GeY3SbS7 (P3m1), on the lattice of GeBi3SbS7
functional: hybrid DFT (HSE06)
calculated smallest direct gap: 1.816 eV

ordered Zr$_{0.5}$Ti$_{0.5}$O$_{2}$ (Pc)
functional: SCAN
calculated smallest direct gap: 3.306 eV
measured: Zr0.5Ti0.5O2 (alloy, Pbcn): band gap = 3.65 eV (diffuse reflectance at room temperature)

GeHf$_{2}$O$_{6}$ (C222)
functional: hybrid DFT (HSE06)
calculated smallest direct gap: 5.990 eV

MnSiN$_{2}$ (Pna2$_{1}$)
functional: HSE03
calculated smallest direct gap: 4.094 eV
largest spin moment on one atom: 3.869 μB

GaN
functional: GW (G₀W₀@PBE)
calculated smallest direct gap: 2.821 eV
measured: band gap = 3.4 eV (hexagonal)

HfGeO$_{4}$ (P4/nbm)
functional: SCAN
calculated smallest direct gap: 4.452 eV

demicheleite-(Cl) (BiSCl), +1% biaxial strain in the (001) plane
functional: PBE0@PBE
calculated smallest direct gap: 3.226 eV
measured: unstrained BiSCl (SbSI type, Pnma): band gap = 1.89 eV

In2AlGaN4 (Cm), +1% biaxial strain in the (100) plane, other dimensions held
functional: HSE06@PBE
calculated smallest direct gap: 1.768 eV

Mg3Ti2O7 (Cmc21)
functional: HSEsol
calculated smallest direct gap: 4.426 eV

Ge2SiN4 (I-42d), -2% biaxial strain in the (001) plane
functional: HSE06@PBE
calculated smallest direct gap: 4.462 eV

AlLiSe2 (R-3m, no. 166)
functional: GW (G₀W₀@PBE)
calculated smallest direct gap: 3.138 eV
measured: AlLiSe2 (Pna21): band gap = 3.6 eV (powder, optical band gap)

CdSn$_{5}$O$_{6}$ (Cm)
functional: HSE06+D3(BJ)
calculated smallest direct gap: 1.907 eV

SnCdZn$_{2}$O$_{4}$ (Amm2)
functional: DFT-PBE
calculated smallest direct gap: 1.152 eV

spinel ZnGa$_{2}$O$_{4}$, +1% uniaxial strain along [111]
functional: DFT-PBEsol
calculated smallest direct gap: 2.642 eV

Al2S3 (Cc)
functional: hybrid DFT (HSE06)
calculated smallest direct gap: 4.090 eV
measured: Al2S3 (α, P61): band gap = 4.1 eV (300 K)

BaSrTiPbO$_{6}$ (Pmm2), +2.4% biaxial strain in the (001) plane
functional: HSEsol
calculated smallest direct gap: 2.733 eV

CdZnSe2 (P3m1), +4.5% shear strain between [1-100] and [0001]
functional: HSE06@PBE
calculated smallest direct gap: 1.577 eV
measured: unstrained CdZnSe2 (alloy, F-43m): band gap = 2.1 eV (experimental value quoted from Adachi's 2009 compilation)

ordered Ba$_{0.5}$Sr$_{0.5}$TiO$_{3}$ (Pmm2), +0.8% uniaxial strain along [001]
functional: DFT-PBEsol
calculated smallest direct gap: 2.228 eV
measured: Ba0.5Sr0.5TiO3 (alloy, Pm-3m): smallest direct gap = 3.96 eV (film, optical transmittance)

MgPbCl$_{2}$Br$_{2}$ (Cm)
functional: HSE06@PBE
calculated smallest direct gap: 4.629 eV

ordered As$_{2}$Se$_{1.5}$S$_{1.5}$, 2D slab
functional: PBE0@PBE
calculated smallest direct gap: 3.433 eV

ordered In$_{0.5}$Ga$_{0.5}$P (P3m1)
functional: hybrid DFT (HSE06)
calculated smallest direct gap: 1.359 eV
measured: In0.5Ga0.5P (alloy, F-43m): band gap = 1.85 eV (direct)

Mg2CdZn5O8 (Cm)
functional: hybrid DFT (HSE06)
calculated smallest direct gap: 2.474 eV

HfSe$_{2}$ (P2$_{1}$/c)
functional: DFT-PBE
calculated smallest direct gap: 0.950 eV
measured: HfSe2 (1T, P-3m1): smallest direct gap = 2.02 eV (reflectivity)

YInGa$_{2}$O$_{6}$ (P$\bar{3}$m1), +3% biaxial strain in the (0001) plane, other dimensions held
functional: DFT (LDA)
calculated smallest direct gap: 1.792 eV